First-principles data

Within DFT (PBEsol), the Co2Fe (10-10) surface [P-3m1, #164] (10.2-Å-thick slab) is found to have a surface energy of 2.80 J/m².
Pt4Pd4Co [Cm, #8] was studied in DFT (PBEsol), where its volume equals 14.4 Å³ per atom.
Within MACE-MPA-0 (machine-learned potential), CuPd3 [P6_3/mmc, #194] is found to have a bulk modulus of 140 GPa.
Within SevenNet-l3i5 (machine-learned potential), Al4NiRh2 [R-3m, #166] is found to have a bulk modulus of 151 GPa.
The (100) surface plane of IrSi (iridium monosilicide) [P2_1/c, #14] (16.8-Å-thick slab) was studied in r2SCAN+rVV10, where its work function equals 5.13 eV. As measured, IrSi (Pnma) has a work function of 5.08 eV (photoemission in UHV).
A Pb-on-Sc substitution (Pb_Sc) in NiAs-type scandium monotelluride (1-in-24 replacement) was studied in HISS, where its density of states within about 0.4 eV of the Fermi level equals 0.423 states/eV per atom.
V4Ba3O13 [C2/c, #15] was studied in DFT (PBEsol), where its computed widest gap near the Fermi level equals 3.013 eV and its computed gap between filled and empty levels equals 3.013 eV.
Within DFT (PBEsol), PdZr6Te2 [P-62m, #189] is found to have a density of states within about 0.2 eV of the Fermi level of 0.581 states/eV per atom, a shear modulus (Hill average) of 58.43 GPa, a Young's modulus (Hill average) of 151.8 GPa, an elastic constant C11 of 206.5 GPa, an elastic constant C12 of 90.55 GPa and an elastic constant C13 of 91.00 GPa.
The (110) surface of Ba2Ca3Ag2 [C2/m] (8.4 Å film) was studied in HSE03, where its density of states within about 0.2 eV of the Fermi level equals 0.885 states/eV per atom.
Within hybrid DFT (HSE06), a W-on-Sn substitution (W_Sn) in Sr2SnO4 (strontium orthostannate) [Cmce, #64] (1-in-4 replacement) is found to have a computed widest gap near the Fermi level of 3.149 eV, a computed gap between filled and empty levels of 1.370 eV, a net spin moment of the cell of 2 μB and a largest spin moment on one atom of 1.481 μB. As measured, undoped Sr2SnO4 (Cmce) has an optical gap of 4.6 eV (roughly, at an unstated temperature, by optical absorption).
TaV5Cr2 [I4/mmm] was studied in hybrid DFT (HSE06), where its volume equals 13.3 Å³ per atom.
A Bi-on-Te substitution (Bi_Te) (site 2 of 6) in CsSiTe3 [Cc, #9] (1-in-24 replacement) was studied in DFT (PBEsol) (remark: doubtful), where its net spin moment of the cell equals 0.333 μB and its largest spin moment on one atom equals 0.091 μB.
Within RPA@r2SCAN, GaAl2Li3O6 [Cm, #8] is found to have an energy of mixing from LiAlO2 and LiGaO2 in the R3m structure of -0.610 meV/atom.
Within DFT (r2SCAN), Ti2VNb2Cr2 [C2/m] is found to have a formation energy of 0.18 eV per atom.
the CoY2MgO6 (11-20) surface [R-3, #148] (8.1-Å-thick slab) was studied in SevenNet-0 (machine-learned potential), where its surface energy equals 0.79 J/m².
A (110) film of NaBa2RuO6 (about 12 Å thick, with C for the outermost O) was studied in hybrid DFT (HSE06), where its electron affinity equals 4.74 eV.
Within hybrid DFT (HSE06), ZrCu2Na2S4 [C2/m, #12] is found to have a lattice constant a of 13.73 Å, a lattice constant b of 3.740 Å, a lattice constant c of 7.075 Å, a density of 3.886 g/cm³, a mean distance to the nearest neighbour of 2.463 Å and a β of the conventional cell of 112.6 °. Measurements on ZrCu2Na2S4 (C2/m) find a = 13.657, b = 3.72, c = 7.025 Å (single crystal, 113 K, single-crystal X-ray diffraction, on the paper's own axes).
Within DFT-LDA, In2BaPo4 [I422, #97] is found to have a formation energy of -0.58 eV per atom.
Ru2YGeC [Cmcm, #63] was studied in DFT (r2SCAN), where its density of states within about 0.4 eV of the Fermi level equals 0.565 states/eV per atom.
the Hf5C4N (100) surface [C2/m, #12] (18.7-Å-thick slab) was studied in DFT (r2SCAN), where its mean distance to the nearest neighbour equals 2.228 Å, its distance between the film's outermost nuclei equals 17.46 Å and its shortest distance between two atoms equals 2.078 Å.
Zn2AgPd8 [C2/m, #12] was studied in DFT (PBEsol), where its formation energy equals -0.24 eV per atom.
A Pt-on-Li substitution (Pt_Li) in Sr2LiSiO4F [P2_1/m, #11] (1-in-4 replacement) was studied in B1WC, where its computed widest gap near the Fermi level equals 2.472 eV, its computed gap between filled and empty levels equals 2.472 eV, its net spin moment of the cell equals 1 μB and its largest spin moment on one atom equals 0.679 μB.
Within TASK, a Cd-on-Sc substitution (Cd_Sc) in InBi2ScO6 [R3, #146] (25% Cd-doped) is found to have a net spin moment of the cell of 1 μB and a largest spin moment on one atom of 0.183 μB.
Within HISS, the (100) surface of MoRu4Al3 [I4/mmm] (8.5 Å film) is found to have a density of states within about 0.2 eV of the Fermi level of 0.363 states/eV per atom.
Within hybrid DFT (HSE06), Pt substituting for Ir (site 2 of 2) in TaIr [Pmma] (1 in 12) is found to have a density of states within about 0.4 eV of the Fermi level of 0.573 states/eV per atom.
MgI2 (magnesium iodide) [P3m1, #156] was studied in r2SCAN+D3(BJ)+SOC, where its hole mass (harmonic mean over directions) equals 0.618 m_e.
Br substituting for O in alpha-AgGaO2 [R-3m] (12.5% Br) was studied in DFT (r2SCAN), where its computed widest gap near the Fermi level equals 0.692 eV and its computed gap between filled and empty levels equals 0.000 eV. Experiment gives undoped AgGaO2 (3-layer polytype, R-3m) a band gap of 2.5 eV (powder, diffuse reflectance).
Within DFT-LDA, Sn2TiS6 [R-3, #148] (remark: doubtful: it relaxed to a cell whose proportions differ from the given one's by over 8%) is found to have a computed band gap of 0.00 eV.
Within r2SCAN+rVV10, a neutral O vacancy in Sr2Sb2O2S3 [C2/m] (27-atom cell, from the pure elements) is found to have a formation energy of 4.14 eV.
VSe2 (vanadium diselenide) [R3m, #160] was studied in r2SCAN-L (remark: doubtful: the gap is so narrow that the bands may be crossed or inverted), where its computed band gap equals 0.05 eV.
A Cl-on-F substitution (Cl_F) in AgCaF4 [I4/mcm, #140] (1-in-16 replacement) was studied in DFT (r2SCAN) (remark: doubtful: the average over energy may be far from the value at the Fermi level itself, and can even change the other way), where its density of states within about 0.4 eV of the Fermi level equals 0.441 states/eV per atom.
CuPtMn2 [F222, #22] was studied in vdW-DF (remark: not the ground state), where its net magnetic moment equals 1.97 μB per atom.